With optB88-vdW, we obtain for Al₂Ni (P3̄m1, No. 164) (under uniaxial strain of -2.4% in the [0001] direction, other dimensions fixed) (remark: doubtful) a Fermi velocity averaged over the Fermi surface of 6.019 10⁵ m/s.

Calculations on TiRuSr₂O₆ (I4/m, No. 87) with MACE-MPA-0 (machine-learned potential) yield a volume of 12 Å^3/atom.

Calculations on corundum-type gallium oxide (pressure: 3 GPa) with GFN1-xTB (tight binding) yield a volume of 10 Å^3/atom. Experiment gives Ga2O3 (C2/m) at ambient pressure a volume of 10.44 Å³/atom (273 K, diffraction).

With LDA, we obtain for Al₃Ga₂Sb₅ (Imm2, No. 44) ((100) biaxial strain, ε = -1.5%) a CBM effective mass of 0.15 mₑ.

With PET-MAD-S 1.6 (machine-learned potential), we obtain for Pb4SSe3 (Pmm2) (started as Pm) (remark: doubtful: it includes the strain energy of another functional's geometry) an energy difference ΔE with respect to the Pmm2 phase of -0.03 meV per atom.

Calculations on ScAuGa (P63mc) (-0.8% biaxial strain in the (0001) plane) with PBE yield a strain along the (0001) plane normal of 0.960 %.

Calculations on SnHgNa₂ (F4̄3m, No. 216) with PBEsol yield a volume of 23 Å^3/atom.

With HSEsol, we obtain for Hf₄S₅TeSe₂ (Cm, No. 8) a computed smallest direct gap of 0.600 eV.

With PBE+U, we obtain for CoNaSi₂O₆ (C2/c, No. 15) a volume of 11 Å^3/atom.

Calculations on aluminum nitride (AlN) (P6₃/mmc, No. 194) with r2SCAN yield a volume of 8 Å^3/atom. Measurements on AlN (P63mc) find a volume of 10.43 Å³/atom (diffraction).

With PBEsol, we obtain for Al₂ScYO₆ (Imm2, No. 44) a formation energy from the elements of -3.4 eV atom⁻¹.

Calculations on tungsten disulfide (WS₂) (P6₃/mmc, No. 194) ((0001) biaxial strain, ε = +3.6%) with vdW-DF-cx yield a volume of 19 Å^3/atom. In experiments on unstrained WS2 (P63/mmc), the volume is 17.68 Å³/atom (diffraction).

Calculations on PZT 50/50 (Pb₂ZrTiO₆) (P4mm, No. 99) with r2SCAN (remark: doubtful) yield a cell length c of 8.494 angstrom.

Calculations on MoIn (Pm3̄m, No. 221) with r2SCAN yield a K0 of 160 GPa.

With PBE+D3(BJ), we obtain for In3Sb3Se4Te5 (Cm) a density of 6.439 g/cm3, an avg. NN distance rNN of 2.853 angstrom, an a-axis length of 19.47 angstrom, a b-axis lattice constant of 4.138 angstrom, a cell length c of 13.53 angstrom and a lattice parameter β (conventional cell) of 128.1 °.

With HSE06@PBE, we obtain for a sheet of Bi2Se2Te (-2% biaxial strain in its plane) a computed energy band gap of 1.8 eV.

Calculations on Mn₄ZrHf (P6₃mc, No. 186) (spin-polarized, FM) with PBEsol yield an electronic density of states near the Fermi level (within about 0.4 eV) of 1.253 states/eV per atom, a near-EF spin polarization of 12.90 % and a maximum local spin moment of 0.781 μ_B.

Calculations on GeTeO4 (Cmmm) (at 10 GPa) with PBE yield a CBM effective mass of 0.85 mₑ.

Calculations on Mg₂STe (P3m1, No. 156) with HSE06+D3(BJ) yield a computed smallest direct gap of 2.459 eV.

With r2SCAN, we obtain for NbLa₃O₇ (Cmcm, No. 63) (+2.4% uniaxial deformation along [100]) a maximum distance from O to its first-shell neighbors of 2.446 angstrom and a mean lateral strain ε_lat of -0.941 %.

Calculations on Fe₄NbHf (F4̄3m, No. 216) with LAK (remark: doubtful: it includes the strain energy of another functional's geometry) yield a formation energy from the elements of 0.0 eV atom⁻¹.

Calculations on In₃ScO₆ (R3, No. 146) ((0001) biaxial strain, ε = +1.5%) with WC yield a volume of 13 Å^3/atom.

With HSE06@PBE, we obtain for a 2D form of Mo₃WS₈ (εxx = +4.5%, other strain components zero, x ∥ shortest lattice vector) a computed energy band gap of 1.7 eV.

Calculations on TiSnPb₂O₆ (Amm2, No. 38) (under biaxial strain of +1% in the (001) plane, other dimensions fixed) with PBEsol yield an energy difference ΔE with respect to the unstrained lattice of 2.429 meV per atom and an average in-plane stress (σxx + σyy)/2 (tensile > 0) of 3.331 GPa.

With SevenNet-l3i5 (machine-learned potential), we obtain for Sn₂SiGe₃ (P3m1, No. 156) a formation energy from the elements of 0.1 eV atom⁻¹.

With revTPSS, we obtain for SnZrTe₄ (Cmmm, No. 65) an electronic density of states near the Fermi level (within about 0.2 eV) of 0.496 states/eV per atom.

Calculations on MgCaSrBaSi₂O₈ (P3m1, No. 156) (+1.5% uniaxial deformation along [0001]) with PBE yield a mean lateral strain ε_lat of -0.292 %.

Calculations on Ge4SSe3 (Pm) (-2.4% biaxial strain in the (001) plane) with HSE06@PBE yield a computed energy band gap of 0.7 eV. Measurements on GeS0.25Se0.75 (alloy, Pnma) find a band gap of 1.27 eV (nanostructure, diffuse reflectance).

Calculations on titanium nitride (TiN) (-0.75% uniaxial deformation along [110]) with r2SCAN yield an electronic density of states near the Fermi level (within about 0.2 eV) of 0.393 states/eV per atom and a Fermi velocity averaged over the Fermi surface of 7.501 10⁵ m/s.

Calculations on SnNbS₃Se (P3m1, No. 156) with MACE-MPA-0 (machine-learned potential) (remark: doubtful: it includes the strain energy of another functional's geometry) yield a formation energy from the elements of -0.6 eV atom⁻¹.

With PET-OMat-S+D3(BJ) (machine-learned potential), we obtain for Al₂Sc₃N₅ (R3̄m, No. 166) ((0001) biaxial strain, ε = +2.4%) a volume of 10 Å^3/atom.

With LDA, we obtain for In₃Sc₂YN₆ (Cm, No. 8) a computed energy band gap of 1.3 eV.